Calculated properties

We ran SCAN+rVV10 on the GeNi3(100) surface in I4/mmm (film thickness 5.4 Å) (remark: doubtful: it includes the strain energy of another functional's geometry) and found that its surface energy is 2.36 J/m².

When Cr on the Mo site (site 1 of 2) in Mo3TaW4 in Pmmm (1 of 12 replaced) is calculated with PBEsol, the DOS near EF (about ±0.4 eV) is 0.469 states/eV per atom.

We ran r2SCAN+rVV10 on a neutral missing Fe atom in F6FeNb in Fm-3m (simulation box of 32 atoms) and found that its M_tot per cell is 10 μB and its highest spin magnetic moment among all atomic sites is 3.684 μB.

We ran MGGAC on Mn substituting for Ti in TiCu5 in F-43m (1 in 4) and found that its DOS near EF (about ±0.4 eV) is 0.544 states/eV per atom, its spin polarisation of the electronic states near the Fermi level is -0.71 % and its highest spin magnetic moment among all atomic sites is 4.219 μB.

When Zn substituting for Fe in ZrFeCo4 in F-43m (1 in 4) is calculated with PBEsol, the substitutional energy is -0.30 eV.

When InO6V3 in R3 is calculated with PBEsol, the optical reflectance for 589 nm light is 19.30 %, the RI at 589 nm is 2.224, the imaginary refractive index (589 nm) is 0.793, the RI at 193 nm is 2.314 and the imaginary refractive index (193 nm) is 1.540.

When a neutral missing Ni atom (next to 8 Al, 2 Co, 3 Ni and 1 Ru) in Al6Co2Ni3Ru in Pmm2 (simulation box of 24 atoms) is calculated with r2SCAN, the DOS near EF (about ±0.4 eV) is 0.374 states/eV per atom and the spin polarisation of the electronic states near the Fermi level is 8.37 %.

When Sc5PdGa4 in P4/mmm is calculated with PET-OMAD-S (machine-learned potential), the minimum optical phonon frequency ω_min at the Γ point (imaginary modes negative) is 66.45 cm-1.

We ran r2SCAN on neutral Tc on the Li site in F6LiTc in Fm-3m (simulation box of 32 atoms) and found that its mean outward displacement of first-shell atoms from the defect site is -0.062 Å and its maximum atomic displacement in the host lattice is 0.062 Å.

Experimentally, bulk B12U (Fm-3m) has a band gap of 0 eV (a metal, no gap). When the B12U(001) surface in Fm-3m (film thickness 3.7 Å) is calculated with HISS, the calculated energy gap is 0.00 eV.

When GeHInSr in P3m1 is calculated with PBEsol, the second-order elastic constant C44 is 34.04 GPa, the ν_VRH is 0.207, the longitudinal wave velocity of the polycrystalline aggregate is 4.079 km s⁻¹, the vt (polycrystal) is 2.479 km s⁻¹ and the Debye temperature ΘD from the average sound velocity is 295.2 K.

We ran PBEsol on C on the B site in BPt3 in P6_322 (1 of 6 replaced) and found that its DOS near EF (about ±0.4 eV) is 0.422 states/eV per atom.

We ran HSE06 on Hg on the Tl site (site 1 of 4) in S4SiTl4 in Cc (1 of 16 replaced) and found that its substitutional energy is 1.34 eV.

When CoNi2W in I4/mmm is calculated with PET-OMat-S (machine-learned potential), the B0 is 243 GPa.

When Br2K2Na2O in I4/mmm is calculated with MACE-MPA-0 (machine-learned potential), the ΔEf is -1.50 eV per atom.

We ran HSE06 on CaY2Au2CuIn3 in Amm2 (remark: doubtful: it includes the strain energy of another functional's geometry) and found that its ΔEf is -0.71 eV per atom.